Calculated properties

formula & symmetry & case & theory & remark & result & measured \\
\hline
hexagonal boron nitride & - & - & GFN1-xTB (tight binding) & - & volume per atom 9.3 Å³/atom & volume 9.04 Å³/atom (diffraction) \\
FrBiBr6 & R-3, no. 148 & (11-20) biaxial strain, ε = +1.5% & HSE06 & - & c lattice constant 9.747 Å; volumetric mass density 4.578 g/cc; nearest-neighbor distance averaged over all atoms 2.824 Å; min. Bi–1NN distance 2.661 Å; longest Bi bond length in the first coordination shell 2.668 Å & - \\
Be2Ge2PBiAs2 & C2, no. 5 & - & HSE06 & - & calculated electronic band gap 0.76 eV & - \\
CaTiO3 & R3c & - & PET-OMAD-S+D3(BJ) (machine-learned potential) & - & volume per atom 10.9 Å³/atom & CaTiO3 (Pnma): volume 11.18 Å³/atom (diffraction) \\
CdZn4SSe4 & I-4m2 & - & PBEsol & without LO-TO splitting & top zone-centre optical mode 292 cm-1 & - \\
Zn3InAlS6 & R3m, no. 160 & - & PET-OMat-S+D3(BJ) (machine-learned potential) & without LO-TO splitting & top zone-centre optical mode 433 cm-1 & - \\
PdAuIn2 & P4/mmm, no. 123 & - & vdW-DF-cx & - & ΔHf -0.28 eV atom⁻¹ & - \\
BaCaZn2Pb2 & P-3m1 & - & r2SCAN & - & electronic density of states near the Fermi level (within about 0.2 eV) 0.154 states/eV per atom & - \\
RbIrSe2 & R-3m, no. 166 & - & BLYP & - & hole effective mass (harmonic mean over directions) 0.915 m_0 & - \\
BaCdO2 & P3121 & - & HSE06 & - & calculated electronic band gap 3.01 eV & - \\
BaBi2Al2O7 & R32, no. 155 & (0001) biaxial strain, ε = -1.5% & HSE06 & - & lattice parameter along the a axis 5.441 Å; c lattice constant 24.52 Å; volumetric mass density 5.716 g/cc; nearest-neighbor distance averaged over all atoms 1.884 Å; min. Bi–1NN distance 2.052 Å; longest Bi bond length in the first coordination shell 2.052 Å & - \\
wurtzite ZnTe & P63mc & +3.38% shear strain between [1-100] and [11-20] & r2SCAN & - & orientation-averaged phonon thermal conductivity at 300 K 14.72 W/mK; κ_lat ⊥ c at 300 K 14.99 W/mK; κL along the c axis at 300 K 14.17 W/mK; orientation-averaged phonon thermal conductivity at 300 K for isotopically pure material 15.28 W/mK & unstrained ZnTe (F-43m): thermal conductivity 0.18 W/(cm K), or 18 W/(m K) (300 K, lattice part); unstrained ZnTe (cubic, F-43m): thermal conductivity 0.18 W/(cm K) (300 K) \\
VRh & Cmmm, no. 65 & ε_[001] = +0.8%, uniaxial & HSE06 & - & electronic density of states near the Fermi level (within about 0.2 eV) 0.216 states/eV per atom; ⟨vF⟩ 4.595 10⁵ m/s; strain energy 0.908 meV per atom; longitudinal stress in uniaxial tension (+) or compression (−) 2.875 GPa & - \\
α-TiPt & - & +4.5% axial strain along [001] at fixed cross-section & r2SCAN & - & nearest-neighbor distance averaged over all atoms 2.743 Å; min. Ti–1NN distance 2.743 Å; longest Ti bond length in the first coordination shell 3.080 Å & - \\
SrMgPdGe2 & F222, no. 22 & - & r2SCAN & - & volume per atom 20.8 Å³/atom & - \\
monocalcium gallate & Cmcm, no. 63 & - & PBEsol & - & lowest zone-centre optic mode frequency (negative when imaginary) 22.56 cm-1; mean electronic dielectric constant ε∞ 4.480; static refractive index n(0) averaged over directions 2.117 & CaGa2O4 (phase not stated): refractive index 1.751 (at 589 nm, least principal value) \\